Crystal; Symmetry; System; Method; Result; observed
La2ZnCd; Pmm2; -; r2SCAN; volume per atom 27.8 A^3/atom; -
zirconium ruthenium silicide ZrRuSi2; R-3m; -; r2SCAN; volume per atom 15.7 A^3/atom; -
SnGe2N4; Imma; -; PET-OMat-S (machine-learned potential); formation energy per atom 0.13 eV/atom; -
LaLiSTe; R-3m; +1.5% biaxial strain in the (10-10) plane, other dimensions held; HSE06; "mean nearest-neighbour (NN) spacing 2.850 Å; minimum first-shell distance around Te 2.865 Å; distance from tellurium to the furthest atom in its first coordination sphere 2.879 Å"; -
rock-salt TiN; Fm-3m; -; optPBE-vdW; volume per atom 9.7 A^3/atom; volume 9.49 Å³/atom (diffraction)
Al4BAs5; R3m; -; LDA; hole effective mass m_h* harmonically averaged over directions 0.203 m0; -
Mg-Sc-Ag compound MgSc3Ag2; P4/mmm; on the lattice of MgSc3Pd2; WC; average DOS within approximately ±0.2 eV of the Fermi level 0.999 states/eV per atom; -
rutile RuO2; -; +3% biaxial strain in the (110) plane; r2SCAN; resistivity ρ at 300 K 32.8 μΩ-cm; unstrained RuO2 (P42/mnm): resistivity 50 μΩ cm
Ta2V4CN2; C2; on the lattice of Ta2Nb4CN2; r2SCAN; resistivity ρ at 300 K 76.1 μΩ-cm; -
beryllium zinc sulfide BeZn3S4; P-43m; +1.6% uniaxial strain along [001]; N12; calculated minimum direct energy gap 3.076 eV; -
magnesium mercury zinc selenide MgHgZnSe3; Pmm2; -; r2SCAN; "minimum optical phonon frequency ω_min at the Γ point (imaginary modes negative) 21.46 1/cm; directionally averaged lattice thermal conductivity κ_L at 300 K 1.704 W/mK; isotopically pure lattice thermal conductivity κ_pure at 300 K, averaged over x, y and z 1.745 W/mK"; -
magnesium copper silver antimonide Mg4CuAg3Sb4; P-43m; -; LDA; formation energy per atom -0.29 eV/atom; -